Calculated properties

| compound | space group | case | functional | remark | volume [Å3/atom] | experiment |
|---|---|---|---|---|---|---|
| Pb4S3Se3Zn2 | C2/m | - | r2SCAN meta-GGA | - | 26.5 | - |
| AlS | C2/m | - | r2SCAN+D3(BJ) | - | 21.8 | - |
| AsMgPd2 | Fm-3m | - | WC | - | 15.7 | - |
| CrTi4 | I4/m | - | SevenNet-l3i5 (machine-learned potential) | - | 15.9 | - |
| Pb7Sn3 | C2/m | - | HSE06 hybrid DFT | - | 29.9 | - |
| PtNiAgAl3 | P4mm | - | PET-OMat-S (machine-learned potential) | - | 14.5 | - |
| CdF6Pb | R-3 | - | HSE06 hybrid DFT | doubtful: it relaxed to a cell whose proportions differ from the given one's by over 8% | 17.6 | - |
| HgTe2Zn | I-42d | - | HSE06 hybrid DFT | - | 32.0 | - |
| Al2GaInP4 | Amm2 | - | GFN1-xTB (tight binding) | - | 22.7 | - |
| KNaO | P4/nmm | - | TM | - | 16.2 | - |
| fluorite-type CoSi2 | - | -1% uniaxial deformation along [111] | GFN1-xTB (tight binding) | - | 13.6 | unstrained CoSi2 (Fm-3m): volume = 12.87 Å³/atom (diffraction) |
| CdAl4As4Te | R3m | - | mBEEF | - | 24.8 | - |
| BaCaNi2Si2 | P4mm | - | vdW-DF3-opt2 | - | 22.1 | - |
| Ge3N8SiSn2 | R3m | - | PET-OMat-S (machine-learned potential) | - | 11.1 | - |
| AlLa2Si2 | Immm | - | HSE06 hybrid DFT | - | 23.4 | - |
| Cs2K2SSe | R3m | - | PET-OMAD-S (machine-learned potential) | - | 40.6 | - |
| CaPdAl | P4/nmm | - | DFT-LDA | - | 20.2 | - |
| C2P2Ta3Ti | P3m1 | - | HSE06 hybrid DFT | - | 13.1 | - |
| LiNa2RbSSe | Imm2 | - | vdW-DF2 | - | 28.1 | - |
| ilmenite-type GeMgO3 | - | - | BLYP | - | 10.6 | volume = 9.67 Å³/atom (diffraction) |
| AlGaNa2S4 | I-4 | - | HSE06 hybrid DFT | - | 22.8 | - |
| Mo4Nb2W3 | P-3m1 | (0001)-plane biaxial strain: +1% | HISS | - | 16.1 | - |
| half-Heusler YPdSb | F-43m | - | PET-OMAD-S+D3(BJ) (machine-learned potential) | - | 22.2 | - |
| Mg2Te3Zn | P-3m1 | - | r2SCAN meta-GGA | - | 25.4 | - |
| BaIrRh | Imma | - | MS-B86bl | - | 20.0 | - |
| AsLa6P3Se2 | C2 | - | HISS+SOC | - | 28.1 | - |
| HfScZn4 | P4/mmm | - | r2SCAN+SOC | - | 16.5 | - |
| CsErS2 | R-3m | - | SevenNet-0 (machine-learned potential) | - | 29.0 | - |
| Bi3S2SbTe4 | Pm | - | DFT-LDA | - | 29.5 | - |
| B19 TiPt | Pmma | +3% uniaxial strain along [001] | LAK | - | 16.1 | unstrained TiPt (Pm-3m): volume = 16.26 Å³/atom (diffraction) |
| BiLiNa2 | P6_3/mmc | - | PET-MAD-S 1.6+D3(BJ) (machine-learned potential) | - | 26.4 | - |
| AsInSr | P3m1 | - | DFT (PBEsol) | - | 29.2 | - |